Calculated properties

RhSbAs [P21/c] / r2SCAN+rVV10 / heat of formation -0.57 eV atom⁻¹
Zr$_2$Sc$_2$YN$_5$ [#12] / r2SCAN / heat of formation -2.05 eV atom⁻¹
Sr$_2$Cs$_2$SbAsO$_6$ [#147] / r2SCAN / heat of formation -2.19 eV atom⁻¹
AlFe$_2$ [#164] / revTPSS / heat of formation -0.22 eV atom⁻¹
Ga$_5$Ta$_2$Ti$_2$Sb$_3$ [#3] / r2SCAN+rVV10 / heat of formation -0.26 eV atom⁻¹
CsBr3 [P63/mmc] / HSE06+D3 / heat of formation -1.02 eV atom⁻¹; vs experiment: CsBr3 (Pnma): formation enthalpy = -432.6 kJ/mol (298.15 K, National Bureau of Standards evaluation of measurements)
Th3As4 [I-43d] / HSE06 / heat of formation -1.55 eV atom⁻¹
Al$_2$SiTe [#122] / HSE06 / heat of formation -0.22 eV atom⁻¹
PbAs$_2$Te$_4$ [#11] / r2SCAN+rVV10 / heat of formation -0.11 eV atom⁻¹
hafnium titanate [#14] / r2SCAN / heat of formation -3.52 eV atom⁻¹; vs experiment: HfTiO4 (orthorhombic alpha-PbO2 type, disordered, Pbcn): formation enthalpy = -2034 kJ/mol (powder, 298 K, oxide-melt solution calorimetry with tabulated oxide enthalpies)
C$_2$HN$_3$ [#193] / r2SCAN+rVV10 / heat of formation -0.02 eV atom⁻¹
HfMgCu$_2$O$_4$ [#58] / r2SCAN+U / heat of formation -2.39 eV atom⁻¹